Computed values

[PBE+D3(BJ)] Mo3ReS5Se3 [P3m1], +0.8% biaxial strain in the (0001) plane (remark: doubtful): density of states within about 0.4 eV of the Fermi level = 0.244 states/eV per atom, spin polarisation near the Fermi level = 18.76 %
[PBEsol] GeSi9C2 [Pm, monoclinic], +2% uniaxial deformation along [100]: density of states within about 0.4 eV of the Fermi level = 0.112 states/eV per atom, energy relative to the unstrained cell = 2.733 meV/atom, uniaxial stress, positive in tension = 2.917 GPa
[LDA] NbSn3S8 [P-6m2, hexagonal], at the lattice parameters of NbSn3Se8 (remark: doubtful): density of states within about 0.4 eV of the Fermi level = 0.390 states/eV per atom
[WC] W2RuFe3 [Ama2]: density of states within about 0.4 eV of the Fermi level = 1.167 states/eV per atom, spin polarisation near the Fermi level = 6.02 %, largest spin moment on one atom = 1.119 μB
[LDA] ZnMnTe2 [Pmmm, orthorhombic], under biaxial strain of +2.25% in the (010) plane, other dimensions fixed: density of states within about 0.4 eV of the Fermi level = 0.394 states/eV per atom, largest spin moment on one atom = 3.786 μB, energy relative to the unstrained cell = 9.665 meV/atom, mean in-plane stress, positive in tension = 3.095 GPa
[r2SCAN+rVV10] TaNbN2 [P3m1, trigonal], under 10 GPa: density of states within about 0.4 eV of the Fermi level = 0.261 states/eV per atom
[PBE] rutile VO2 [P42/mnm], spins alternating (101) planes: density of states within about 0.4 eV of the Fermi level = 0.788 states/eV per atom, largest spin moment on one atom = 0.350 μB, energy relative to the ferromagnetic start = 80.18 meV per V atom
[PBEsol] RuRhCo2Al4 [Pmm2, orthorhombic], +0.8% uniaxial deformation along [010]: density of states within about 0.4 eV of the Fermi level = 0.404 states/eV per atom, energy relative to the unstrained cell = 0.738 meV/atom, uniaxial stress, positive in tension = 2.500 GPa
[r2SCAN] YFe3 [R-3m]: density of states within about 0.4 eV of the Fermi level = 0.866 states/eV per atom, spin polarisation near the Fermi level = -64.78 %, largest spin moment on one atom = 2.707 μB [measured: ordered moment = 1.77 μB (polycrystal, for Fe, 2 K, mean over Fe sites)]
[r2SCAN+rVV10] TaWMo2Se8 [Cm, monoclinic], +1.5% uniaxial deformation along [001] (remark: doubtful): density of states within about 0.4 eV of the Fermi level = 0.252 states/eV per atom
[PBE] WS2 [Fd-3m]: density of states within about 0.4 eV of the Fermi level = 0.527 states/eV per atom, shear modulus (Hill average) = 50.26 GPa, Young's modulus (Hill average) = 124.1 GPa, elastic constant C11 = 139.3 GPa, elastic constant C12 = 47.48 GPa, elastic constant C44 = 53.37 GPa [measured: WS2 (P63/mmc): Young's modulus = 302.4 GPa (monolayer)]
[r2SCAN+rVV10] WTi3S3Se5 [Pm, monoclinic], at the lattice parameters of WMo3S3Se5: density of states within about 0.4 eV of the Fermi level = 0.412 states/eV per atom
[PBEsol] Pb3Si5C4 [P3m1]: density of states within about 0.4 eV of the Fermi level = 0.201 states/eV per atom
[PBEsol] MgIr6Ga6 [P6/mmm], at 8 GPa: density of states within about 0.4 eV of the Fermi level = 0.603 states/eV per atom
[r2SCAN] VAsBr [Cmmm, orthorhombic]: density of states within about 0.4 eV of the Fermi level = 0.475 states/eV per atom, spin polarisation near the Fermi level = 10.04 %, largest spin moment on one atom = 1.952 μB
[PBEsol] BaLaCuBO5 [P4bm, tetragonal], shear strain of +4.5% between the [001] and [100] directions: density of states within about 0.4 eV of the Fermi level = 0.102 states/eV per atom, energy relative to the unstrained cell = 3.493 meV/atom, shear stress = 1.955 GPa